Q: What does PET-OMat-S (machine-learned potential) give for LaFe2In2B [P4/mmm]?
A: The average volume per atom is 17.6 A^3/atom.

Task: estimate the PET-OMAD-S (machine-learned potential) result for ordered In2.5Ga0.5S4 [I-4].
Answer: average volume per atom 23.1 A^3/atom

Task: estimate the DFT-LDA result for Zr2AlB6 [R-3m].
Answer: average volume per atom 9.4 A^3/atom

Task: estimate the r2SCAN meta-GGA result for BaAg5 [F-43m].
Answer: average volume per atom 22.0 A^3/atom
In experiments on BaAg5 (P6/mmm), the volume is 22.42 Å³/atom (diffraction).

Q: What does r2SCAN meta-GGA give for alpha-germanium nitride (+2.4% biaxial strain parallel to (11-20))?
A: The average volume per atom is 12.8 A^3/atom.

Task: estimate the HSE12 result for RbNa2Sc3Se6 [Cm].
Answer: average volume per atom 25.1 A^3/atom

Task: estimate the optB88-vdW result for Sc6CuP2 [P-62m] (remark: doubtful).
Answer: average volume per atom 19.0 A^3/atom

Q: What does MACE-MPA-0 (machine-learned potential) give for CaLaPdCu [F-43m]?
A: The average volume per atom is 23.8 A^3/atom.

Q: What does DFT-LDA give for NaAlPH [P63mc] (at 10 gigapascals)?
A: The average volume per atom is 13.8 A^3/atom.

Q: What does DFT (PBEsol) give for NaAlSnPbO6 [R3]?
A: The average volume per atom is 11.8 A^3/atom.

Q: What does HSE06 hybrid DFT give for Sb3Se2 [R-3m] (-2.4% biaxial strain parallel to (0001))?
A: The average volume per atom is 27.3 A^3/atom.

Q: What does PET-OMat-S (machine-learned potential) give for Cd6ZnS7 [R3m]?
A: The average volume per atom is 25.3 A^3/atom.

Q: What does DFT (PBEsol) give for Ge2TeS2 [Cc]?
A: The average volume per atom is 33.1 A^3/atom.

Task: estimate the DFT (PBEsol) result for L10 CoPt [P4/mmm] (+1.2% strain applied along the [110] axis).
Answer: average volume per atom 13.0 A^3/atom
When unstrained CoPt (P4/mmm) is measured, the volume is 13.34 Å³/atom (diffraction).

Task: estimate the DFT (PBEsol) result for Mg2LaZn2 [I4/mmm].
Answer: average volume per atom 22.3 A^3/atom

Q: What does BEEF-vdW give for TiNbSi4 [F222]?
A: The average volume per atom is 14.4 A^3/atom.

Q: What does r2SCAN meta-GGA give for Rb2ZnI3Cl [Immm]?
A: The average volume per atom is 37.9 A^3/atom.

Task: estimate the rigid-ion Morse (force field) result for MgSc2SnO6 [R3] (at 4 gigapascals).
Answer: average volume per atom 11.4 A^3/atom

Q: What does DFT (PBEsol) give for CaPbTe2 [R-3m]?
A: The average volume per atom is 32.6 A^3/atom.

Q: What does DFT (PBEsol) give for BaPt3 [R-3m] (-4.5% strain applied along the [11-20] axis)?
A: The average volume per atom is 23.3 A^3/atom.

Q: What does vdW-DF-cx give for MoIr3Al2 [P4/mmm]?
A: The average volume per atom is 14.0 A^3/atom.

Q: What does PET-OMAD-S (machine-learned potential) give for molybdenum diarsenide (MoAs2) [P-6m2]?
A: The average volume per atom is 18.5 A^3/atom.
In experiments on MoAs2 (C2), the volume is 16.77 Å³/atom (diffraction).

Task: estimate the DFT (PBEsol) result for Ga6AlAsSb6 [Imm2] (-1% strain applied along the [100] axis).
Answer: average volume per atom 27.5 A^3/atom

Q: What does DFT-LDA give for TaTiGe2Si2 [Amm2]?
A: The average volume per atom is 14.8 A^3/atom.

Task: estimate the optPBE-vdW result for InTeI [P-1].
Answer: average volume per atom 41.5 A^3/atom
In experiments on InTeI (P21/c), the volume is 38.96 Å³/atom (diffraction).

Task: estimate the DFT (PBEsol) result for ordered CaSnAs0.5P0.5 [P4mm].
Answer: average volume per atom 25.6 A^3/atom

Task: estimate the DFT (PBEsol) result for Al3NP2 [Imm2] (at 10 GPa).
Answer: average volume per atom 15.2 A^3/atom

Task: estimate the r2SCAN+D3(BJ) result for KRb3SeSO6 [P3m1].
Answer: average volume per atom 19.6 A^3/atom

Q: What does MACE-MPA-0+D3(BJ) (machine-learned potential) give for I2Br [C2]?
A: The average volume per atom is 41.2 A^3/atom.

Task: estimate the PBEsol+D3 result for Mg4Se3O [Pm-3m].
Answer: average volume per atom 18.0 A^3/atom

Q: What does r2SCAN+SOC give for Pd2AgZn6 [P-62m]?
A: The average volume per atom is 14.6 A^3/atom.

Q: What does DFT (PBEsol) give for PdRuF6 [R-3] (-0.5% biaxial strain parallel to (0001))?
A: The average volume per atom is 12.7 A^3/atom.